Formula	Space group	System	Method	Remark	Result	experiment
cubic strontium disilicide	-	(001) surface plane, 8.2 Å slab	revPBE	-	electron work function 3.42 eV	-
ordered HfSnSe₁.₅S₂.₅	Cm	isolated sheet, 2-layer-thick film	HSE03	doubtful	ionisation energy 6.50 eV	-
ordered Al₀.₅Ga₀.₅As	Cm	(010) surface plane, 9.9 Å slab	rSCAN	-	calculated band-gap energy 1.70 eV	-
HfSiC₂	R3m	neutral antisite Si on the Hf sublattice, 28-atom simulation cell, with respect to the elemental phases	DFT-PBE	-	formation enthalpy 0.19 eV	-
GaTe	R3m	sheet, 1 layer	rSCAN	-	conduction band minimum below the vacuum level 3.75 eV	-
YHg	Pm-3m	(110) surface plane, 13.0 Å slab	DFT-r2SCAN	doubtful	average DOS within approximately ±0.2 eV of the Fermi level 0.700 states/eV per atom	-
ordered Rb₀.₅K₀.₅Ba₃	P-6m2	-	DFT (LDA)	-	volume per atom 57.4 Å³/atom	-
TiSe₂ (titanium diselenide)	-	Sb-on-Ti substitution in a sheet, doped with 14.3% antimony, biaxially strained in-plane by +3%	WC	-	average DOS within approximately ±0.4 eV of the Fermi level 0.242 states/eV per atom	-
ordered Hf₀.₅Zr₀.₅N	P-6m2	F-on-N substitution, 1/18 substitution	DFT (LDA)	-	average DOS within approximately ±0.4 eV of the Fermi level 0.271 states/eV per atom	-
cubic barium stannate	Pm-3m	neutral Ba vacancy, 40-atom host supercell	DFT-PBEsol	-	mean outward relaxation of the nearest neighbours around the defect 0.119 Å; largest displacement magnitude among host-lattice atoms 0.119 Å	-
Ta₄Fe₄BiSb₃	P-43m	-	MACE-MPA-0 (machine-learned potential)	-	B0 218 GPa	-
ordered W₀.₇₅Mo₀.₂₅S₂	Imm2	neutral antisite S on the W sublattice (site 2 of 2), 24-atom host supercell	PBE+D3(BJ)	-	mean outward relaxation of the nearest neighbours around the defect 0.016 Å; largest displacement magnitude among host-lattice atoms 0.061 Å	-
Ta₄Nb₂N₃	C2/m	-	DFT-PBEsol	-	average DOS within approximately ±0.4 eV of the Fermi level 0.398 states/eV per atom	-
ordered Ni₂Ge₀.₅Si₀.₅	Pmn2₁	-	MACE-MPA-0 (machine-learned potential)	-	volume per atom 11.4 Å³/atom	-
ordered In₀.₁₂₅Ga₀.₅Al₀.₃₇₅Sb₀.₁₂₅As₀.₈₇₅	Pm	-	PET-OMat-S (machine-learned potential)	-	E_form -0.32 eV per atom	-
WMoSe4	Pmma	sheet, 1 layer	DFT-r2SCAN	-	calculated minimum direct energy gap 1.654 eV	bulk WMoSe4 (alloy, P63/mmc): smallest direct gap = 1.56 eV (optical absorption at room temperature)
Ti₂CuAl	Pmmm	(110) surface plane, 9.3 Å slab	DFT-PBEsol	-	electron work function 4.38 eV	-
ordered Cd₀.₂Zn₀.₈S₀.₈Se₀.₂	R3m	(11-20) surface plane, 5.8 Å slab	DFT-PBEsol	-	mean NN distance 2.303 Å; film thickness (nucleus to nucleus) 4.466 Å; minimum interatomic distance 2.246 Å	-
KIn₂Ga₂	I4/mmm	neutral antisite Ga on the In sublattice, 25-atom simulation cell, with respect to the elemental phases	DFT-r2SCAN	-	formation enthalpy 0.17 eV	-
TaAsP	C2/m	(100) surface, 8.0 Å film	DFT-PBEsol	-	electron work function 4.99 eV	-
SiO₂ (silica)	P-1	neutral Si vacancy (site 1 of 2), 36-atom host supercell	HSE06@PBE	doubtful: differences from other cells or methods may come from unequal k-meshes, smearings or other settings	highest spin moment of any atom 0.586 μ_B	-
BiNbC2	R3m	-	HSE06@PBE	-	calculated minimum direct energy gap 1.476 eV	-
body-centered cubic molybdenum	-	(110) surface plane, 11.2 Å slab	PW91	-	average DOS within approximately ±0.2 eV of the Fermi level 0.849 states/eV per atom	-
GeSi₂N₄	P2₁/m	(010) surface plane, 6.0 Å slab	DFT-PBE	-	ionisation energy 6.15 eV	-
CoNiSi₄	R-3m	(11-20) surface plane, 5.7 Å slab	DFT-PBEsol	-	E_surf 1.85 J m⁻²	-
cubic gallium phosphide	-	-	PBE+D4	doubtful: it includes the strain energy of another functional's geometry	E_form -0.40 eV per atom	formation enthalpy = -100 kJ/mol, or -0.53 eV/atom (298 K, thermochemical tables)
tetragonal NaNbO3	P4/mbm	-	DFT-PBE	-	B0 130 GPa	NaNbO3 (Pbcm): bulk modulus = 157.5 GPa (298 K)
ordered In₀.₅Al₀.₅N	P3m1	neutral native N interstitial, 36-atom host supercell	DFT-PBE	-	largest displacement magnitude among host-lattice atoms 0.685 Å	-
Nb₂O₅ (niobium(V) oxide)	Cm	-	DFT-r2SCAN	-	volume per atom 12.8 Å³/atom	Nb2O5 (C2/c): volume = 11.91 Å³/atom (diffraction)
CsCl-type TaMo	-	-	DFT-r2SCAN	-	volume per atom 16.6 Å³/atom	-
YTaO₄ (yttrium tantalate)	P2₁	-	SevenNet-0 (machine-learned potential)	-	volume per atom 12.3 Å³/atom	YTaO4 (P2/c): volume = 12.25 Å³/atom (diffraction)
Zr3Ga2	P4/mbm	(100) surface, 10.9 Å film	PET-MAD-S 1.6 (machine-learned potential)	-	E_surf 2.09 J m⁻²	-